{"formula": "Au1 Na1 S2", "sg": "I4₁/amd", "xc": "PET-MAD-S 1.6 (machine-learned potential)", "remark": "without LO-TO splitting", "top zone-centre optical mode [cm⁻¹]": 324}
{"formula": "ordered Cu₃Sn₀.₅Si₀.₅", "sg": "Pmm2", "case": "+1.2% strain applied along the [010] axis", "xc": "AM05", "atomic volume [Å^3/atom]": 13}
{"formula": "In4NPAs2", "sg": "Cm", "case": "+2.4% biaxial strain in the (001) plane", "xc": "PBEsol", "E_strain [meV/atom]": 7.528, "average in-plane stress (tensile positive) [GPa]": 2.148}
{"formula": "InGa2As3", "sg": "P3m1", "xc": "PBEsol", "atomic volume [Å^3/atom]": 25}
{"formula": "MAX-phase Zr₂InN", "xc": "PBEsol", "enthalpy of formation [eV/atom]": -1.2}
{"formula": "C1 N4 Ti4 V1", "sg": "Immm", "case": "(001) biaxial strain, ε = +0.8%", "xc": "MACE-MPA-0 (machine-learned potential)", "atomic volume [Å^3/atom]": 10}
{"formula": "Sr2ZrRuO6", "sg": "I4/m", "case": "+1.2% biaxial strain in the (001) plane", "xc": "r2SCAN", "(001) out-of-plane strain [%]": -0.707}
{"formula": "Au1 K2 P1", "sg": "Cmcm", "xc": "PBE0", "calculated min. direct gap [eV]": 2.199}
{"formula": "zinc blende ZnTe", "case": "-1.5% strain applied along the [110] axis", "xc": "PBE", "remark": "doubtful", "low-frequency dielectric constant": 12, "measured": "unstrained ZnTe (sphalerite, F-43m): static permittivity 9.67"}
{"formula": "Ba2 O6 Ru1 Ta1", "sg": "P4/mmm", "xc": "PBE", "enthalpy of formation [eV/atom]": -2.5}
{"formula": "ordered Sn₀.₆Ge₀.₃Si₀.₁", "sg": "R3m", "xc": "PBE", "enthalpy of formation [eV/atom]": 0.1}
{"formula": "Ti", "sg": "P6/mmm", "case": "+1.6% biaxial strain in the (11-20) plane, other dimensions held", "xc": "LDA", "remark": "without LO-TO splitting", "top zone-centre optical mode [cm⁻¹]": 216}
{"formula": "Bi1 K1 O2", "sg": "R3̄m", "xc": "r2SCAN", "bulk modulus B [GPa]": 76}
{"formula": "C1 Ti1 W1", "sg": "P3m1", "xc": "SevenNet-0 (machine-learned potential)", "atomic volume [Å^3/atom]": 13}
{"formula": "W3 Zn4 Zr3", "sg": "Amm2", "case": "in the unit cell of Ti₃W₃Zn₄", "xc": "PBE", "⟨dNN⟩ [angstrom]": 2.479, "mean bond length between the Zr site and its 6 nearest neighbours [angstrom]": 2.633}
{"formula": "cubic cadmium telluride", "case": "applied [110]–[001] shear of +4.5%", "xc": "GW (G₀W₀@PBE)", "calculated min. direct gap [eV]": 1.306, "measured": "unstrained CdTe (zinc blende, F-43m): band gap 1.47 eV (298 K)"}
{"formula": "ordered ZnS₀.₅Se₀.₅", "sg": "R3m", "case": "P = 3 GPa", "xc": "r2SCAN", "average electronic part of the relative permittivity": 5.908}
{"formula": "N8 Nb3 Ti4 Zr1", "sg": "R3m", "case": "+3% strain applied along the [0001] axis", "xc": "LDA", "a-axis length [angstrom]": 2.995, "c [angstrom]": 61.53, "D_calc [g/cm3]": 7.017, "⟨dNN⟩ [angstrom]": 2.129, "shortest N nearest-neighbour distance [angstrom]": 2.087, "longest N bond length in the first coordination shell [angstrom]": 2.244}
{"formula": "ordered Ga₀.₅Al₀.₅P₀.₇₅As₀.₂₅", "sg": "Pm", "xc": "PET-MAD-S 1.6 (machine-learned potential)", "atomic volume [Å^3/atom]": 21}
{"formula": "anatase (titanium dioxide)", "case": "applied [100]–[001] shear of +1.5%", "xc": "GW (G₀W₀@PBE)", "calculated bandgap energy [eV]": 3.6, "measured": "unstrained TiO2 (anatase, I41/amd): band gap 3.14 eV (powder, single-beam photoacoustic spectroscopy)"}
{"formula": "Mo1 N2 Zr1", "sg": "P6̄m2", "xc": "r²SCAN+SOC", "enthalpy of formation [eV/atom]": -1.0}
{"formula": "Al1 O3 V1", "sg": "Pnma", "xc": "r2SCAN", "remark": "doubtful: it includes the strain energy of another functional's geometry", "energy relative to the R32 phase [meV/atom]": 45.49}
{"formula": "ordered Mg₂Ge₀.₅Sn₀.₅O₄", "sg": "P2/m", "xc": "PBEsol", "enthalpy of formation [eV/atom]": -2.4}
{"formula": "Mg2NdNi9", "sg": "R-3m", "xc": "PBE", "enthalpy of formation [eV/atom]": -0.3}
{"formula": "B2 Be3 O6", "sg": "P4₂/mnm", "case": "-3% strain along [100], no Poisson relaxation", "xc": "HSE06@PBE", "calculated min. direct gap [eV]": 10.02}
{"formula": "Hf3 N7 Zr4", "sg": "C2/m", "case": "(001) biaxial strain, ε = +3%", "xc": "PBEsol", "atomic volume [Å^3/atom]": 12}
{"formula": "As1 Mn1 Pt1", "sg": "P4₂/mmc", "xc": "PBEsol", "enthalpy of formation [eV/atom]": -0.1}
{"formula": "ZnGeN₂ (zinc germanium nitride)", "sg": "P2₁/c", "case": "(001) biaxial strain, ε = +0.75%", "xc": "PBEsol", "E_strain [meV/atom]": 0.950, "average in-plane stress (tensile positive) [GPa]": 2.073}
{"formula": "C4 Hf1 Nb1 Ta2", "sg": "Pmm2", "xc": "r2SCAN", "a-axis length [angstrom]": 3.189, "b [angstrom]": 4.500, "c [angstrom]": 6.386, "D_calc [g/cm3]": 12.35, "⟨dNN⟩ [angstrom]": 2.237}
{"formula": "rutile hafnium oxide", "xc": "PW91", "remark": "without LO-TO splitting", "top zone-centre optical mode [cm⁻¹]": 775, "measured": "HfO2 (monoclinic, P21/c): highest zone-centre phonon 774 cm⁻¹ (highest Raman-active mode, Raman spectroscopy)"}
{"formula": "Mg3CdHg2Te6", "sg": "Pm", "xc": "HSE06@PBE", "calculated min. direct gap [eV]": 1.101}
{"formula": "Cs1 Ga7", "sg": "R3̄m", "xc": "r2SCAN", "calculated bandgap energy [eV]": 0.0}